Computed values

Within r2SCAN meta-GGA, ordered Mg<sub>0.5</sub>Zn<sub>0.5</sub>S (space group I-42d, no. 122) is found to have a cell volume per atom of 21.1 A^3/atom.

Within PET-OMat-S (machine-learned potential), ZrAl3-type Pd3In (space group I4/mmm) (-1% uniaxial strain along [001]) is found to have a cell volume per atom of 16.4 A^3/atom.

RbKTe (space group F-43m, no. 216) was studied in HSE06 hybrid DFT, where its cell volume per atom equals 49.2 A^3/atom.

Ga<sub>2</sub>Te<sub>3</sub> (space group I4<sub>1</sub>md, no. 109) was studied in DFT (PBEsol), where its cell volume per atom equals 34.5 A^3/atom.

HgBeGe<sub>2</sub>P<sub>4</sub> (space group I-4, no. 82) was studied in r2SCAN meta-GGA, where its cell volume per atom equals 19.8 A^3/atom.

Mn<sub>2</sub>PbO<sub>6</sub> (space group P-31m, no. 162) was studied in SevenNet-l3i5 (machine-learned potential) (remark: not the ground state), where its cell volume per atom equals 11.4 A^3/atom.

Fe<sub>2</sub>YLaGe<sub>2</sub>Si<sub>4</sub> (space group Amm2, no. 38) was studied in GAM, where its cell volume per atom equals 15.8 A^3/atom.

Within r²SCAN+SOC, AgPd<sub>3</sub>Zr<sub>2</sub> (space group P4mm, no. 99) is found to have a cell volume per atom of 17.6 A^3/atom.

Within r2SCAN meta-GGA, GaTi<sub>5</sub> (space group Cmmm, no. 65) (+3% [001] uniaxial strain) is found to have a cell volume per atom of 16.7 A^3/atom.

Sn2Ge2SSe3 (space group Pm) was studied in DFT-LDA, where its cell volume per atom equals 23.1 A^3/atom.

Within r2SCAN meta-GGA, Bi<sub>4</sub>Al<sub>2</sub>Ga<sub>3</sub>Sb (space group P1, no. 1) is found to have a cell volume per atom of 31.5 A^3/atom.

Within mBEEF, PbMgSnS3 (space group Imm2) is found to have a cell volume per atom of 23.3 A^3/atom.

Zn<sub>3</sub>BeSTe<sub>3</sub> (space group R3m, no. 160) was studied in MACE-MPA-0 (machine-learned potential), where its cell volume per atom equals 25.6 A^3/atom.

Within PET-OMAD-S (machine-learned potential), La<sub>2</sub>YLuPSbBi<sub>2</sub> (space group Pm, no. 6) is found to have a cell volume per atom of 30.2 A^3/atom.

Within DFT (PBEsol), CaSrNI (space group P-3m1, no. 164) (biaxially strained by -1.5% in the (0001) plane) is found to have a cell volume per atom of 23.4 A^3/atom.

Within r²SCAN+rVV10, TaVO<sub>4</sub> (space group I4<sub>1</sub>md, no. 109) is found to have a cell volume per atom of 11.0 A^3/atom.

MgCd<sub>3</sub>S<sub>2</sub>Te<sub>2</sub> (space group R3m, no. 160) was studied in BEEF-vdW, where its cell volume per atom equals 31.0 A^3/atom.

Within r2SCAN meta-GGA, Al<sub>3</sub>Ir<sub>4</sub>Hf (space group P4/mmm, no. 123) is found to have a cell volume per atom of 14.5 A^3/atom.

Within r2SCAN meta-GGA, Ti<sub>2</sub>WC<sub>2</sub>Si (space group P6<sub>3</sub>/mmc, no. 194) is found to have a cell volume per atom of 12.0 A^3/atom.

Within PET-MAD-S 1.6 (machine-learned potential), B2 FeSi (biaxially strained by +2% in the (001) plane) is found to have a cell volume per atom of 10.4 A^3/atom.

Within rVV10, YLiI<sub>4</sub> (space group C2/m, no. 12) is found to have a cell volume per atom of 36.7 A^3/atom.

Within OFR2, Ti3InN (space group Pm-3m) is found to have a cell volume per atom of 14.5 A^3/atom.

CdPtBa (space group Cmcm, no. 63) was studied in r2SCAN meta-GGA, where its cell volume per atom equals 28.7 A^3/atom.

TaLuO<sub>4</sub> (space group P2/c, no. 13) was studied in BEEF-vdW, where its cell volume per atom equals 12.9 A^3/atom. In experiments on TaLuO4 (P2/c), the volume is 11.92 Å³/atom (diffraction).

In<sub>2</sub>ScCu<sub>3</sub>O<sub>6</sub> (space group C2/m, no. 12) was studied in r2SCAN meta-GGA, where its cell volume per atom equals 13.5 A^3/atom.

CO<sub>2</sub> (space group R-3m, no. 166) (at p = 1.5 GPa) was studied in rVV10, where its cell volume per atom equals 12.6 A^3/atom. In experiments on CO2 (Pa-3) at ambient pressure, the volume is 14.82 Å³/atom (150 K, diffraction).

PdAgC2 (space group R-3m) was studied in r2SCAN meta-GGA, where its cell volume per atom equals 12.7 A^3/atom.

Within r2SCAN meta-GGA, ScCoAgZn (space group Imm2) is found to have a cell volume per atom of 15.7 A^3/atom.

Within MACE-MPA-0 (machine-learned potential), Zn<sub>3</sub>CdMgS<sub>5</sub> (space group R3m, no. 160) (-1% [1-100] uniaxial strain) is found to have a cell volume per atom of 21.9 A^3/atom.

Within rSCAN, fcc Pd (+0.8% [111] uniaxial strain) is found to have a cell volume per atom of 15.0 A^3/atom. In experiments on unstrained Pd (Fm-3m), the volume is 14.75 Å³/atom (diffraction).

B19′ TiNi was studied in PET-OMat-S (machine-learned potential), where its cell volume per atom equals 13.7 A^3/atom. When TiNi (P21/m) is measured, the volume is 13.69 Å³/atom (diffraction).

Within PET-OMat-S (machine-learned potential), ordered Ga<sub>0.2</sub>In<sub>0.8</sub>As (space group Imm2, no. 44) is found to have a cell volume per atom of 28.4 A^3/atom.